{"formula": "N", "sg": "P63/mmc", "xc": "r2SCAN+D3(BJ)", "computed band gap [eV]": 7.85, "measured": "N2 (Pa-3): optical gap = 8.5 eV (film, 6 K, VUV absorption)"}
{"formula": "diamond cubic tin", "xc": "GFN1-xTB (tight binding)", "volume [Å³ per atom]": 34.4, "measured": "volume = 34.19 Å³/atom (diffraction)"}
{"formula": "CsInW₂O₈", "sg": "P3̄m1", "xc": "HSE06+BSE", "binding energy of the lowest direct exciton [eV]": 2.427, "energy of the lowest bright exciton [eV]": 4.614, "refractive index at 589 nm with excitons": 1.761}
{"formula": "Ti₆Cd₂Cu", "sg": "Fmmm", "xc": "DFT-r2SCAN", "lowest optical phonon at the zone centre (negative if imaginary) [cm⁻¹]": 86.04}
{"formula": "CuGa₃As₂Te₂", "sg": "P4̄m2", "xc": "DFT-r2SCAN", "electron effective mass [electron masses]": 0.04}
{"formula": "Al₄PAs₃", "sg": "P4̄m2", "case": "(001)-plane biaxial strain: +2%", "xc": "DFT-HSE06", "computed smallest direct gap [eV]": 1.930}
{"formula": "Si₃As₄", "sg": "Fd3̄m", "xc": "DFT (LDA)", "formation energy [eV per atom]": 0.13}
{"formula": "ZrSnS₂Se₂", "sg": "Pm", "case": "at p = 6 GPa", "xc": "r2SCAN+D3(BJ)", "lattice constant a [Å]": 5.582, "lattice constant b [Å]": 3.647, "lattice constant c [Å]": 6.399, "density [g/cm³]": 5.510, "mean distance to the nearest neighbour [Å]": 2.564, "mean distance from the Zr site to its 6 nearest neighbours [Å]": 2.606}
{"formula": "Cu₂NiSiO₄", "sg": "P2/m", "case": "+1.6% uniaxial strain parallel to [001]", "xc": "MACE-MPA-0 (machine-learned potential)", "energy relative to the unstrained cell [meV/atom]": 2.294, "uniaxial stress, positive in tension [GPa]": 4.431}
{"formula": "InGeGaTe₃", "sg": "I4mm", "case": "+2% biaxial strain in (100), no Poisson relaxation", "xc": "DFT-r2SCAN", "remark": "doubtful: the average over energy may be far from the value at the Fermi level itself, and can even change the other way", "density of states within about 0.2 eV of the Fermi level [states/eV per atom]": 0.350}
{"formula": "HgZn₃S₃Te", "sg": "R3m", "case": "+0.8% uniaxial strain parallel to [11̄00]", "xc": "Stillinger-Weber (force field)", "remark": "without LO-TO splitting", "highest zone-center phonon [cm⁻¹]": 452}
{"formula": "Ag₃In₂GaS₆", "sg": "C2/m", "xc": "DFT-r2SCAN", "highest zone-centre vibration of the computed cell [cm⁻¹]": 384.1, "energy of mixing from AgGaS2 and AgInS2 in the R-3m structure [meV/atom]": 7.295}
{"formula": "rocksalt cadmium sulfide", "xc": "MACE-MPA-0 (machine-learned potential)", "highest zone-centre vibration of the computed cell [cm⁻¹]": 245.7}
{"formula": "Li₂ZnIn₂Se₄S", "sg": "Cm", "xc": "DFT-r2SCAN", "lowest optical phonon at the zone centre (negative if imaginary) [cm⁻¹]": 37.51, "mean electronic relative permittivity": 5.529, "long-wavelength refractive index (mean over directions)": 2.351}
{"formula": "Sr2PI", "sg": "P-3m1", "xc": "TASK", "electron effective mass [electron masses]": 0.64}
{"formula": "HfSn₃S₃Se₅", "sg": "P3m1", "case": "+1.5% uniaxial strain parallel to [112̄0]", "xc": "HSE06+D3(BJ)", "computed band gap [eV]": 1.07}